Calculated properties

According to GGA-PBEsol, Pt2NiCo21 (space group Immm) (P = 3 GPa) has a unit-cell edge length a of 4.959 Å, a cell parameter along the b axis of 6.996 Å, a cell length c of 14.88 Å, a density of 10.85 g/cm³, a mean NN distance of 2.448 Å and a shortest center-to-vertex distance in the Ni coordination polyhedron of 2.422 Å.
At the r²SCAN level, ScCaSb2 (space group I4/mmm) (+1.2% (001) biaxial strain) shows a unit-cell edge length a of 4.571 Å, a cell length c of 22.26 Å, a density of 4.692 g/cm³, a mean NN distance of 3.078 Å, a shortest center-to-vertex distance in the Sc coordination polyhedron of 2.899 Å and a longest Sc bond length in the first coordination shell of 3.232 Å.
According to GGA-PBEsol, CoNiPt2 (space group P-1) has a unit-cell edge length a of 4.608 Å, a cell parameter along the b axis of 5.220 Å, a cell length c of 5.231 Å, a density of 16.32 g/cm³ and a mean NN distance of 2.544 Å.
According to GGA-PBEsol, Li8Ge (space group I4/mmm) has a unit-cell edge length a of 8.469 Å, a cell length c of 4.428 Å and a density of 1.340 g/cm³.
At the r²SCAN level, HgIn4As4Se (space group R3m) shows a unit-cell edge length a of 4.328 Å, a cell length c of 53.16 Å, a density of 5.999 g/cm³, a mean NN distance of 2.624 Å, a shortest center-to-vertex distance in the As coordination polyhedron of 2.572 Å and a longest As bond length in the first coordination shell of 2.657 Å.
According to r²SCAN, NbHf3CN2 (space group Imm2) has a unit-cell edge length a of 4.436 Å, a cell parameter along the b axis of 4.552 Å, a cell length c of 9.103 Å, a density of 12.07 g/cm³ and a mean NN distance of 2.201 Å.
According to r²SCAN+D3(BJ), C4H6 (space group C2/m) (-1.5% (001) biaxial strain) (remark: doubtful) has a unit-cell edge length a of 7.206 Å, a cell parameter along the b axis of 6.101 Å and a cell length c of 3.996 Å. When C4H6 (C2/m) is measured, a = 7.159, b = 6.455, c = 4.078 Å (5 K, high-resolution neutron powder diffraction, on the paper's own axes).
At the HSE level, rhombohedral AlLaO3 shows a unit-cell edge length a of 5.358 Å, a cell length c of 13.06 Å, a density of 6.560 g/cm³, a mean NN distance of 2.019 Å, a shortest center-to-vertex distance in the La coordination polyhedron of 2.490 Å and a longest La bond length in the first coordination shell of 2.868 Å. In experiments on it, a = 3.79 Å (rhombohedrally distorted perovskite, pseudo-cubic cell) and the density is 6.532 g/cm³ (perovskite, from unit-cell volume).
According to HSE06+D3, CS2 (space group Cmce) has a unit-cell edge length a of 6.640 Å, a cell parameter along the b axis of 5.570 Å, a density of 1.427 g/cm³, a mean NN distance of 1.542 Å, a shortest center-to-vertex distance in the C coordination polyhedron of 1.542 Å and a longest C bond length in the first coordination shell of 1.542 Å. As measured, it has a = 6.344, b = 5.524, c = 8.997 Å (single crystal, 143 K, single-crystal X-ray diffraction, on the paper's own axes) and a density of 1.554 g/cm³.
At the HSE level, ilmenite-type MgSiO3 ([1-100] axis strained uniaxially by -1.5%) shows a unit-cell edge length a of 4.677 Å, a cell length c of 13.58 Å, a density of 3.850 g/cm³, a mean NN distance of 1.801 Å, a shortest center-to-vertex distance in the Mg coordination polyhedron of 1.980 Å and a longest Mg bond length in the first coordination shell of 2.180 Å. In experiments on unstrained MgSiO3 (ilmenite type, R-3), a = 4.728, c = 13.559 Å. In experiments on unstrained MgSiO3 (ilmenite, R-3), the density is 3.81 g/cm³ (from X-ray cell).
According to r²SCAN, Sn3Ge12Si (space group P3m1) has a unit-cell edge length a of 4.115 Å, a cell length c of 27.10 Å, a density of 5.248 g/cm³ and a mean NN distance of 2.486 Å.
According to PBE+U, Sr5Co2TaO10 (space group P1) has a unit-cell edge length a of 5.484 Å, a cell parameter along the b axis of 5.486 Å and a cell length c of 9.939 Å.
According to r²SCAN+D3(BJ), ordered W0.75Mo0.25S2 (space group Imm2) (-1% (010) biaxial strain) has a unit-cell edge length a of 3.138 Å, a cell parameter along the b axis of 24.84 Å, a cell length c of 5.435 Å, a density of 7.087 g/cm³, a mean NN distance of 2.396 Å and a shortest center-to-vertex distance in the W coordination polyhedron of 2.391 Å.
At the r²SCAN level, Zn2Rh3Sb (space group P-3m1) ([11-20] axis strained uniaxially by -2.4%) shows a unit-cell edge length a of 4.397 Å, a cell length c of 5.345 Å, a density of 10.69 g/cm³, a mean NN distance of 2.596 Å, a shortest center-to-vertex distance in the Sb coordination polyhedron of 2.640 Å and a longest Sb bond length in the first coordination shell of 2.672 Å.
According to r²SCAN+D3(BJ), C6H8N2O2 (space group P21/c) has a unit-cell edge length a of 3.953 Å, a cell parameter along the b axis of 8.888 Å, a cell length c of 8.824 Å, a density of 1.534 g/cm³, a mean NN distance of 1.163 Å and an angle between the a and c axes of the conventional cell of 101.8 deg. Experimentally, C6H8N2O2 (P21/c) has a = 3.997, b = 8.918, c = 8.925 Å (single crystal, 173 K, single-crystal X-ray diffraction, on the paper's own axes).
At the r²SCAN level, BaMg2Si2O7 (space group C2/c) (+1% uniaxial strain along [100]) shows a unit-cell edge length a of 7.316 Å, a cell parameter along the b axis of 12.69 Å, a cell length c of 13.70 Å, a density of 3.699 g/cm³, a mean NN distance of 1.772 Å and a shortest center-to-vertex distance in the Mg coordination polyhedron of 1.953 Å. Experiment gives BaMg2Si2O7 (C2/c) a = 7.241, b = 12.71, c = 13.75 Å (295 K, powder XRD, on the paper's own axes).
According to r²SCAN, Si13C (space group Imm2) (P = 20 GPa) has a unit-cell edge length a of 3.535 Å, a cell parameter along the b axis of 25.25 Å, a cell length c of 5.013 Å, a density of 2.800 g/cm³, a mean NN distance of 2.129 Å and a shortest center-to-vertex distance in the Si coordination polyhedron of 1.855 Å.
At the r²SCAN level, WC (space group P4/nmm) shows a unit-cell edge length a of 3.033 Å, a cell length c of 4.557 Å, a density of 15.51 g/cm³, a mean NN distance of 2.167 Å, a shortest center-to-vertex distance in the W coordination polyhedron of 2.167 Å and a longest W bond length in the first coordination shell of 2.299 Å. In experiments on WC (hexagonal, P-6m2), the density is 15.77 g/cm³ (X-ray density).
At the r²SCAN+rVV10 level, PdSe (space group R-3m) shows a unit-cell edge length a of 3.761 Å, a cell length c of 18.93 Å, a density of 7.966 g/cm³, a mean NN distance of 2.444 Å and a shortest interatomic distance involving Pd of 2.444 Å. In experiments on PdSe (P42/m), the density is 7.8 g/cm³.
According to r²SCAN, Nb4P5 (space group I4/m) (-0.5% biaxial strain in the (001) plane) has a unit-cell edge length a of 7.827 Å, a cell length c of 4.989 Å, a density of 5.721 g/cm³, a mean NN distance of 2.485 Å, a shortest center-to-vertex distance in the Nb coordination polyhedron of 2.478 Å and a longest Nb bond length in the first coordination shell of 2.594 Å.
At the HSE06+D3 level, C8H8Br4 (space group P21/c) (+2.25% (001) biaxial strain) shows a unit-cell edge length a of 6.807 Å, a cell parameter along the b axis of 12.88 Å, a cell length c of 8.457 Å, a density of 2.472 g/cm³, a mean NN distance of 1.299 Å and a shortest center-to-vertex distance in the H coordination polyhedron of 1.089 Å. Experiment gives C8H8Br4 (P21/c) a = 6.603 Å (173 K, X-ray diffraction, on the paper's own axes).
At the r²SCAN level, MAX-phase InZr2N shows a unit-cell edge length a of 3.293 Å, a cell length c of 14.89 Å, a density of 7.391 g/cm³, a mean NN distance of 2.486 Å, a shortest center-to-vertex distance in the Zr coordination polyhedron of 2.274 Å and a longest Zr bond length in the first coordination shell of 2.274 Å. When it is measured, a = 3.27, c = 14.83 Å (MAX phase) and the density is 7.53 g/cm³ (hexagonal, X-ray density).
According to r²SCAN, ScYN2 (space group C2/m) ([010] axis strained uniaxially by -4.5%) has a unit-cell edge length a of 5.824 Å, a cell parameter along the b axis of 9.568 Å, a cell length c of 5.808 Å, a density of 5.275 g/cm³, a mean NN distance of 2.284 Å and a shortest center-to-vertex distance in the Y coordination polyhedron of 2.307 Å.
At the GGA-PBEsol level, Ti2FeIr2CuGa2 (space group P-4m2) (-0.5% biaxial strain in the (001) plane) shows a unit-cell edge length a of 4.279 Å, a cell length c of 5.901 Å, a density of 11.36 g/cm³, a mean NN distance of 2.588 Å, a shortest center-to-vertex distance in the Ti coordination polyhedron of 2.577 Å and a longest Ti bond length in the first coordination shell of 3.026 Å.